anatase (TiO2), under biaxial strain of +0.8% in the (100) plane by DFT-r2SCAN => V/N 11.6 Å3/atom [measured: unstrained TiO2 (I41/amd): volume = 11.37 Å³/atom (298 K, diffraction)]
MgSn5O6 (P4mm), under biaxial strain of +0.8% in the (001) plane by r2SCAN+D3(BJ) => V/N 17.5 Å3/atom
TiSiO4 (P4122) by SevenNet-0 (machine-learned potential) => V/N 20.8 Å3/atom
GaAl5N3P3 (Cm) by DFT-PBEsol => V/N 14.8 Å3/atom
BeCd2HgTe4 (Pm) by DFT-PBE => V/N 32.5 Å3/atom
Sc4InN5 (I4/m) by MACE-MPA-0 (machine-learned potential) => V/N 11.7 Å3/atom
K2CoI4 (P21/m) by SevenNet-l3i5 (machine-learned potential) => V/N 43.3 Å3/atom
HfZrO4 (I41/a) by DFT-PBE => V/N 11.3 Å3/atom
Sr2ZrTiO6 (P4/mcc) by DFT-PBEsol => V/N 12.8 Å3/atom
Ag2Cu3AuSn2 (Pm) by DFT (LDA) => V/N 15.6 Å3/atom
Pb3SnTe4 (P4/mmm) by MACE-MPA-0 (machine-learned potential) => V/N 34.8 Å3/atom
Hg3ZnCdSeTe4 (Cm), under biaxial strain of +1.6% in the (010) plane by PET-MAD-S 1.6 (machine-learned potential) => V/N 33.3 Å3/atom